| compound | symmetry | case | method | remark | result | measured |
|---|---|---|---|---|---|---|
| filled skutterudite Fe4P12Pr | - | - | hybrid DFT (HSE06) | 4f moments left out | magnetic moment per atom 0.03 μ_B/atom | - |
| 1T-TiS2 | P-3m1 | - | r2SCAN+rVV10 | - | E_form -1.51 eV atom⁻¹ | formation enthalpy = -1.406 eV/atom (hexagonal, 298 K) |
| CdI2-type CoI2 | - | - | r2SCAN+U+rVV10 | - | cell parameter a 4.039 angstrom; c-axis length 6.642 angstrom | a = 3.96, c = 6.65 Å (CdI2 type) |
| CY2 electride | R-3m | - | r2SCAN0 | - | computed minimum direct band gap 0.84 eV | - |
| layered perovskite La2O7Ti2 | P2_1 | on the r2SCAN structure | r2SCAN with independent particles and HSE06's gap, at 589 nm | - | refraction index 2.24; Δn 0.0592 | - |
| Eu2O6S | C2/c | - | DFT (LDA) | - | cell parameter a 13.382 angstrom; b-axis length 4.149 angstrom; c-axis length 8.010 angstrom; β angle 107.76 deg | - |
| BaIn2O4 | P21/c | - | B3LYP | - | E_form -2.01 eV atom⁻¹ | - |
| Ba3Cr2O8 | R-3m | - | DFT (LDA) | - | E_form -2.81 eV atom⁻¹ | - |
| Ba2Cl2Cu3O4 | I4/mmm | - | revTPSS | - | cell parameter a 5.508 angstrom; c-axis length 14.184 angstrom | a = 5.517, c = 13.808 Å (diffraction) |
| B3Cd4GdO10 | Cm | - | HSE06+D3 | in its own antiferromagnetic order | magnetic moment per atom 0.00 μ_B/atom | - |
| O4PYb | I4_1/amd | - | HSE06+D3 | - | cell parameter a 6.790 angstrom; c-axis length 5.942 angstrom | a = 6.824, c = 5.98 Å (zircon) |
| Mo4O15Y2 | P2_1/c | - | vdW-DF-cx | - | volume per atom 15.8 Å^3/atom | volume = 15.79 Å³/atom (293 K, diffraction) |
| hexagonal CdSe | - | - | revPBE+D3 | - | optical dielectric constant 7.15 | electronic permittivity = 6.2 |
| HoIr | Pm-3m | - | LAK | - | E_form -0.99 eV atom⁻¹ | formation enthalpy = -161 kJ/mol (298 K, high temperature calorimetry) |
| CeSi | Pnma | - | rev-vdW-DF2 | - | volume per atom 23.1 Å^3/atom | volume = 24.42 Å³/atom (diffraction) |
| full-Heusler Fe2MnSi | - | - | DFT (r2SCAN) | - | cell parameter a 5.565 angstrom | a = 5.671 Å (L2_1) |